DFT results

We ran r²SCAN+rVV10 on CsLiPaCl6 (space group P-31c, trigonal) and found that its atomic volume is 33.9 Å^3/atom. When orthorhombic BaBr2 (space group Pnma, orthorhombic) is calculated with r²SCAN+rVV10, the atomic volume is 33.6 Å^3/atom. In experiments on it, the volume is 33.90 Å³/atom (diffraction). We ran r2SCAN on Ba2PuO5 (space group C2/c, monoclinic) and found that its atomic volume is 17.9 Å^3/atom. We ran r2SCAN on FeCoPd4 (space group P4/mmm) and found that its atomic volume is 14.0 Å^3/atom. We ran r²SCAN+rVV10 on K2InTe2 (space group Cmc2_1, orthorhombic) and found that its atomic volume is 37.1 Å^3/atom. We ran r2SCAN on TaMnFeSn (space group F-43m) and found that its atomic volume is 15.2 Å^3/atom. When Mn5Al8 (space group I-43m, cubic) is calculated with r2SCAN, the atomic volume is 14.2 Å^3/atom. When C18H32N8O6PtS4 (space group P-1) is calculated with r²SCAN+rVV10, the atomic volume is 9.7 Å^3/atom. When Ag4InAl2 (space group P3m1, trigonal) is calculated with r2SCAN, the atomic volume is 17.7 Å^3/atom. We ran r2SCAN on Zr2TiAgO (space group P4/mmm, tetragonal) and found that its atomic volume is 16.5 Å^3/atom. We ran r²SCAN+rVV10 on CrGeOS (space group R3m, rhombohedral) and found that its atomic volume is 15.1 Å^3/atom. We ran r²SCAN+rVV10 on CsRb2NpBr8 (space group P2/m, monoclinic) and found that its atomic volume is 42.3 Å^3/atom. We ran r2SCAN on LaScSn6 (space group P4/mmm, tetragonal) and found that its atomic volume is 26.0 Å^3/atom. We ran r²SCAN+rVV10 on BaLaAgS3 (space group Cmcm, orthorhombic) and found that its atomic volume is 25.9 Å^3/atom. When Al3Cm3Si3O12N2 (space group C2) is calculated with r2SCAN, the atomic volume is 11.6 Å^3/atom. We ran r²SCAN+rVV10 on Ba2SrSb2 (space group P2_1/c, monoclinic) and found that its atomic volume is 43.6 Å^3/atom.